We ran r²SCAN+D3(BJ) on As1 La1 Sb1 (#187) and found that its density of states within about 0.2 eV of the Fermi energy is 0.585 states/eV per atom.
When Ag2 K1 Rb1 Te2 (#164) is calculated with r2SCAN, the E_f is -0.77 eV per atom.
We ran HSE06+D3(BJ) on Nb3 S8 Se1 (#12) and found that its theoretical VBM–CBM gap is 0.00 eV.
We ran WC on kutnohorite CaMnC2O6 and found that its theoretical VBM–CBM gap is 2.28 eV.
In the lab, PbS0.5Se0.5 (alloy, Fm-3m) shows a band gap of 0.33 eV (300 K). We ran HSE06 on ordered PbS0.5Se0.5 (#122) and found that its theoretical VBM–CBM gap is 1.16 eV.
We ran r2SCAN on Te2 Ti6 Zn1 (#189) (remark: doubtful) and found that its 300 K lattice-scattering resistivity in the basal plane is 209.1 uOhm cm, its c-axis electron-phonon resistivity at 300 K is 87.29 uOhm cm, its electron-phonon coupling constant λ is 0.317 and its electron mean free path at 300 K is 3.546 nm.
We ran r2SCAN on Mo1 Pt2 (#71) (-1% uniaxial strain parallel to [100]) and found that its density of states within about 0.2 eV of the Fermi energy is 0.596 states/eV per atom, its mean magnitude of the group velocity on the Fermi surface is 5.438 10⁵ m/s, its total energy per atom referenced to zero strain is 1.768 meV atom⁻¹ and its uniaxial stress σ (positive in tension) is -3.965 GPa.
When Cs1 Li1 Mg1 S2 (#12) is calculated with LDA, the V/N is 23.6 Å3/atom.
We ran r2SCAN on As1 Cs1 Zn1 (#12) and found that its theoretical VBM–CBM gap is 1.40 eV.
We ran r2SCAN on Ag2 Ba1 Mg1 Zn1 (#44) and found that its E_f is -0.18 eV per atom.
We ran PBEsol on Cu1 Si1 (#71) (P = 5 GPa) and found that its lowest q = 0 optical phonon frequency ν_opt (minus sign if imaginary) is 97.68 cm⁻¹.
We ran vdW-DF-C09 on Si4 Ta3 Te4 Zr1 (#107) (remark: doubtful: it includes the strain energy of another functional's geometry) and found that its E_f is -0.50 eV per atom.
Measurements on CaSnO3 (orthorhombic perovskite, Pnma) find a band gap of 4.4 eV. When calcium stannate (#74) is calculated with LDA, the theoretical VBM–CBM gap is 2.17 eV.
When As2 In6 N3 P1 (#157) (P = 8 GPa) is calculated with PBEsol (remark: without LO-TO splitting), the highest Γ-point phonon frequency is 532 cm⁻¹.
We ran r2SCAN on Al2 As1 In1 P2 (#156) (biaxially strained by +4.5% in the (10-10) plane) and found that its lowest q = 0 optical phonon frequency ν_opt (minus sign if imaginary) is 63.83 cm⁻¹, its directionally averaged lattice thermal conductivity κ_L at 300 K is 19.47 W/(m·K), its lattice thermal conductivity perpendicular to the c axis at 300 K is 23.86 W/(m·K), its c-axis component of the lattice thermal conductivity tensor at 300 K is 10.70 W/(m·K) and its mean phonon thermal conductivity κ_ph at 300 K, excluding phonon-isotope scattering is 19.49 W/(m·K).
We ran HSE06 on S2 Se1 Zr3 (#155) and found that its B_0 is 144 GPa.